DFT results

Na6Si3OS8 [P21/c] | hybrid DFT (HSE06) | calculated band gap: 4.5 eV [measured: Na6Si3OS8 (monoclinic): band gap = 3.57 eV]
CsSmCdSe3 [Cmcm] | r2SCAN+D3 | volume: 32 Å³ per atom [measured: volume = 31.66 Å³/atom (153 K, diffraction)]